Simulation summary

trigonal Ni2NBr (space group P3m1) by PET-OMat-S (machine-learned potential) → formation energy 0.20 eV per atom
tetragonal HfMn4Al8 (space group I4/mmm) by MACE-MPA-0 (machine-learned potential) (remark: without LO-TO splitting) → highest zone-center phonon 366 cm⁻¹
trigonal B3AlP3As (space group P3m1) by PET-MAD-S 1.6 (machine-learned potential) → formation energy -0.24 eV per atom
tetragonal Ba2SnPbO6 (space group P4/mmm) by GGA-PBEsol → volume 14.9 Å³ per atom
Cu5NiSn2 (space group Pmm2), +1.2% uniaxial strain along [001] by r²SCAN → longest distance from Cu to its first shell of neighbours 3.016 Å, mean transverse strain -0.392 %
trigonal Ga2AlP2As (space group P3m1) by GGA-PBEsol → volume 21.0 Å³ per atom
cubic TiMoCo4 (space group F-43m) by GGA-PBEsol → lattice constant a 6.532 Å, density 9.047 g/cm³, mean distance to the nearest neighbour 2.436 Å
rhombohedral CdTiP2 (space group R3m) by PET-OMAD-S (machine-learned potential) → lowest optical phonon at the zone centre (negative if imaginary) 68.11 cm⁻¹
orthorhombic AsTaO4 (space group Cmmm) by LAK → calculated band gap 1.26 eV
GeI2 (space group P42/mnm) by HSE → calculated smallest direct gap 2.175 eV; vs expt.: GeI2 (P-3m1): band gap = 2.59 eV (optical measurement)
h-BN (space group P63/mmc), -1.2% biaxial strain in the (0001) plane by vdW-DF-cx → calculated smallest direct gap 3.273 eV; vs expt.: BN (hexagonal (h-BN), P63/mmc): smallest direct gap = 6.45 eV (film, doped, 300 K, photocurrent excitation spectroscopy)
Ge2SSe (space group Amm2) by r²SCAN+rVV10 → hole mass (harmonic mean over directions) 0.118 m_e